Simulation summary

## AuBiBaTe3 (Cmcm, no. 63)
r²SCAN+rVV10 results
volume: 32 Å³ per atom

## RuCrFe2O6 (R3, no. 146)
r²SCAN+U results
volume: 10 Å³ per atom

## BiMgNa (P4/nmm, no. 129)
HSEsol results
volume: 28 Å³ per atom

## lithium pertechnetate (P6_3mc, no. 186)
PBE results
volume: 26 Å³ per atom

## K9Pb (P-6m2)
r2SCAN results
volume: 72 Å³ per atom

## Ni2F7 (Imma, no. 74)
r²SCAN+U results
volume: 12 Å³ per atom

## Bi7Au2U (P4/nmm, no. 129)
r2SCAN results
volume: 30 Å³ per atom

## Sr3BaSiI4 (C2/m, no. 12)
r2SCAN results
volume: 44 Å³ per atom

## Rh2YCaO6 (Amm2, no. 38)
r2SCAN results
volume: 11 Å³ per atom

## beta-lithium nitride (P6_3/mmc, no. 194)
PBE results
volume: 9 Å³ per atom
observed: Li3N (P6/mmm): volume = 11.36 Å³/atom (diffraction)

## hexagonal cobalt(II) oxide
r2SCAN results
volume: 12 Å³ per atom
observed: CoO (Fm-3m): volume = 9.65 Å³/atom (diffraction)

## Rb2Sc2SnSe5 (P21/m)
r²SCAN+rVV10 results
volume: 30 Å³ per atom

## cesium cadmium bromide (Cmcm, no. 63)
HSEsol results
volume: 38 Å³ per atom
observed: CsCdBr3 (P63mc): volume = 34.87 Å³/atom (293 K, diffraction)

## K3AsO4 (I-43m)
HSE06 results
volume: 18 Å³ per atom
observed: K3AsO4 (Cccm): volume = 15.93 Å³/atom (diffraction)

## PaCsO3 (Pm-3m, no. 221)
r2SCAN results
volume: 17 Å³ per atom

## strontium metaniobate (Pmm2, no. 25)
r2SCAN results
volume: 14 Å³ per atom
observed: SrNb2O6 (P21/c): volume = 13.18 Å³/atom (diffraction)